Calculated properties

rock-salt SrPo by HSEsol -> computed band gap 2.17 eV
(010) Ba2Se3 surface in Cmc21, 13.2 Å film by HSE06 -> computed band gap 2.21 eV
SrRuSn3 in I4mm by r2SCAN -> lattice constant a 4.831 Å, lattice constant c 11.10 Å
Ca2Pt3AlSi4 in C222, Ni dopant on a Pt site (Ni(Pt)) (4-fold site), 1 in 9 by HSE06 -> substitution energy 1.36 eV
CuNi5Sb2 in I4/mmm by LDA (remark: doubtful: it includes the strain energy of another functional's geometry) -> energy of mixing from Ni3Sb and Cu3Sb in the Pm-3m structure 14.92 meV/atom
(10-10) CaAs surface in P-62m, 18.0 Å film by r2SCAN -> mean distance to the nearest neighbour 2.785 Å, distance between the film's outermost nuclei 15.85 Å, shortest distance between two atoms 2.479 Å
Cu3AlGa2Te6 in P31m by SCAN (remark: doubtful: it includes the strain energy of another functional's geometry) -> energy of mixing from CuGaTe2 and CuAlTe2 in the P3m1 structure -0.607 meV/atom
Sr2CuNi3P4 in P-4m2 by PBEsol -> density of states within about 0.4 eV of the Fermi level 0.457 states/eV per atom
(010) MgSbSe2I surface in C2/m, 8.1 Å film by PBEsol -> electron affinity 4.08 eV
arsenopyrite-type RhP2 in P21/c by PBEsol -> volume 14.8 Å³ per atom
InGa3Se4Te2 in Cm, neutral F interstitial (F(i)), 30-atom cell, from the pure elements by HSE06 (remark: doubtful: it includes the strain energy of another functional's geometry) -> formation energy -1.60 eV
(010) NaO surface in Immm, 19.4 Å film by PBEsol -> surface energy 0.51 J/m²
(110) Co2Hf3Si4 surface in C2/m, 3.6 Å film by HSE06 -> density of states within about 0.2 eV of the Fermi level 0.444 states/eV per atom
InGaSTe in P-6m2 by PBE0 -> computed widest gap near the Fermi level 0.660 eV, computed gap between filled and empty levels 0.660 eV
MnCo3Ga2 in P-3m1, neutral Ga-site vacancy (V(Ga)) (site 3 of 3), 36-atom cell by r2SCAN (remark: doubtful) -> density of states within about 0.4 eV of the Fermi level 0.547 states/eV per atom, spin polarisation near the Fermi level 19.25 %, net spin moment of the cell 28.15 μB, largest spin moment on one atom 3.392 μB
Pd2PtSn4 in C2/m by MACE-MPA-0 (machine-learned potential) -> energy of mixing from Pt3Sn4 and Pd3Sn4 in the R-3m structure 0.214 meV/atom
SrO2 in Cmcm, Y dopant on a Sr site (Y(Sr)), 1 in 12 by HLE17 -> net spin moment of the cell 0.957 μB, largest spin moment on one atom 0.454 μB
LaSc5Rh4 in P4/mmm by r2SCAN -> density of states within about 0.4 eV of the Fermi level 0.600 states/eV per atom
Al in I4/mmm by r2SCAN -> density of states within about 0.4 eV of the Fermi level 0.356 states/eV per atom
(001) Ag2Cu5 surface in I4/mmm, 11.9 Å film by HSE06 (remark: doubtful: it includes the strain energy of another functional's geometry) -> surface energy 0.82 J/m²
NiAs-type TiSe in P63/mmc, Sc substituting for Ti, 1 in 18 by PET-OMat-S (machine-learned potential) -> substitution energy -0.78 eV
Tl2ReCl6 in Fm-3m, O dopant on a Cl site (O(Cl)), 1 in 24 by r2SCAN (remark: not the ground state) -> net spin moment of the cell 9 μB, largest spin moment on one atom 2.027 μB
(11-20) HgZn2S2Se surface in R3m, 7.9 Å film by PBEsol -> ionization potential 5.71 eV
Hf2PdAg3 in P4mm, neutral Ag-site vacancy (V(Ag)) (next to 4 Ag, 5 Hf and 1 Pd), 24-atom cell by r2SCAN -> mean outward shift of the defect site's first shell of neighbours -0.069 Å, largest shift of a host atom 0.111 Å
K2ZnTe2 in C2/c, neutral Cu interstitial, 30-atom cell by HSE06 -> computed widest gap near the Fermi level 1.940 eV, computed gap between filled and empty levels 0.000 eV [experiment: undoped K2ZnTe2 (Ibam): band gap 3.0 eV (powder, optical)]
corundum-type V2O3 in R-3c, Mo substituting for V, 1 in 16 by r2SCAN (remark: doubtful) -> density of states within about 0.4 eV of the Fermi level 0.440 states/eV per atom, spin polarisation near the Fermi level 96.45 %, net spin moment of the cell 27 μB, largest spin moment on one atom 1.663 μB
Cs2ScCoBr6 in P-3m1, (10-10) surface, 19.7 Å film by LDA -> computed band gap 0.55 eV
YCu2As2 in P-3m1, (11-20) surface, 4.0 Å film by r²SCAN+SOC -> work function 4.43 eV
(11-20) ordered In0.75Ga0.25N surface in R-3m, 4.8 Å film by optPBE-vdW -> computed band gap 0.00 eV
(100) WRu3 surface in I4/mmm, 7.6 Å film by HSE06 (remark: doubtful: it includes the strain energy of another functional's geometry) -> surface energy 3.38 J/m²
ordered Cd0.5Zn0.5S in Pmm2, neutral Cd-site vacancy (V(Cd)) (site 1 of 2), 24-atom cell by HSE06 (remark: doubtful: the moment doesn't fit the electron count, so bands are partly filled on this k-mesh) -> computed widest gap near the Fermi level 1.956 eV, computed gap between filled and empty levels 0.000 eV, net spin moment of the cell 1 μB, largest spin moment on one atom 0.235 μB
Mn2AlSi in I4/mmm by PBEsol -> density of states within about 0.2 eV of the Fermi level 0.550 states/eV per atom, mean Fermi velocity 4.997 10⁵ m/s, spin polarisation near the Fermi level -40.61 %, shear modulus (Hill average) 88.10 GPa, Young's modulus (Hill average) 226.5 GPa, elastic constant C11 271.2 GPa